Within HSE06@PBE, Ga2SeS [P3m1] (+2% [1-100] uniaxial strain, lateral dimensions fixed) is found to have a theoretical VBM–CBM gap of 1.66 eV.
Within SevenNet-l3i5 (machine-learned potential), CoZnOTe [R3m] (biaxially strained by +1% in the (0001) plane, cell otherwise fixed) is found to have a ΔE vs. the undeformed cell of 2.026 meV/atom and an avg. in-plane stress (+ = tension) of 1.945 GPa.
alpha-CsSnI3 [Pm-3m] (+1.6% uniaxial strain along [001]) was studied in PET-OMAD-S (machine-learned potential), where its ΔE vs. the undeformed cell equals 1.369 meV/atom and its uniaxial stress (tension positive) equals 0.566 GPa.
Within DFT-PBEsol, Ca2PbO4 [Pbam] is found to have a static dielectric constant of 14.3.
Nb8As3P5 [Cm] (+2% isotropic strain within the (001) plane) was studied in DFT-PBEsol (remark: doubtful: the average over energy may be far from the value at the Fermi level itself, and can even change the other way), where its mean density of states in a window of roughly ±0.4 eV centred on E_F equals 0.286 states/eV per atom.
Within DFT-PBE, HfTi3O8 [P2/m] (-1.5% isotropic strain within the (001) plane) is found to have a theoretical VBM–CBM gap of 1.96 eV.
RhCuAl2 [Fm-3m] was studied in MACE-MPA-0 (machine-learned potential), where its mean atomic volume equals 13.3 Å^3/atom.
Within PET-OMat-S (machine-learned potential), GaAlO3 [R3] (+2.25% isotropic strain within the (0001) plane) is found to have a mean atomic volume of 10.2 Å^3/atom.
Within PET-OMat-S (machine-learned potential), HfZrN2 [P-3m1] (P-3m1 ordered phase, 38% dissimilar pairs) is found to have a formation energy per atom of -1.77 eV per atom.
Cu2NiIn [F-43m] (at 10 GPa) was studied in DFT-PBE, where its mean atomic volume equals 13.0 Å^3/atom.
Within DFT-PBEsol, Mn6SiSnC2 [P4/mmm] (-1.2% isotropic strain within the (001) plane) is found to have a relative change in the (001) interplanar spacing of 0.597 %.
Within PET-MAD-S 1.6 (machine-learned potential), In4GaP2As3 [R3m] (remark: without LO-TO splitting) is found to have a maximum zone-center phonon frequency (no LO-TO splitting) of 345 cm⁻¹.
Within MACE-MPA-0 (machine-learned potential), Hf5B4N [R-3m] is found to have a C44 of 138.7 GPa, a Poisson's ratio (Voigt–Reuss–Hill average) of 0.271, an aggregate compressional wave velocity V_P of 5.198 km/s, a S-wave velocity of the polycrystalline material of 2.916 km/s and an elastic Debye temperature θ_D of 403.1 K.
Within DFT-PBE, zinc metagermanate ilmenite is found to have a mean atomic volume of 10.3 Å^3/atom.
Within DFT-PBEsol, GaAlNP [P3m1] (+2% isotropic strain within the (0001) plane) (remark: without LO-TO splitting) is found to have a maximum zone-center phonon frequency (no LO-TO splitting) of 540 cm⁻¹.
Within GFN1-xTB (tight binding), Pt3S2Se4 [Cm] (remark: doubtful: it relaxed to a cell whose proportions differ from the given one's by over 8%) is found to have a mean atomic volume of 18.9 Å^3/atom.
Within DFT (r2SCAN), carborundum [P63/mmc] (+2% [11-20] uniaxial strain, lateral dimensions fixed) is found to have a mean density of states in a window of roughly ±0.2 eV centred on E_F of 0.100 states/eV per atom.
MoSe3 [Pm-3m] was studied in DFT (r2SCAN), where its density of states at the Fermi level equals 0.782 states/eV per atom and its average Fermi velocity equals 5.748 10⁵ m/s.
Within DFT (r2SCAN), SnSi3O8 [Pmm2] is found to have an electron band mass of 0.37 m_0.
HfTaC2 [P2/m] (in the unit cell of TiTaC2) was studied in DFT-PBE, where its mean density of states in a window of roughly ±0.4 eV centred on E_F equals 0.237 states/eV per atom.
Experimentally, unstrained PbTiO3 (P4mm) has a volume of 12.67 Å³/atom (158 K, diffraction). tetragonal PbTiO3 [P4mm] (+0.8% uniaxial strain along [110]) was studied in DFT-PBEsol, where its mean atomic volume equals 12.5 Å^3/atom.
Within DFT-PBE, Mo [Fm-3m] is found to have a mean density of states in a window of roughly ±0.2 eV centred on E_F of 1.197 states/eV per atom and an average Fermi velocity of 5.749 10⁵ m/s.
RuNi2Si6 [P-3m1] was studied in DFT (LDA), where its mean density of states in a window of roughly ±0.2 eV centred on E_F equals 0.258 states/eV per atom.
Ge5SSe2Te2 [Imm2] was studied in revPBE (remark: doubtful), where its harmonic mean of the directional hole effective masses equals 0.133 m_0.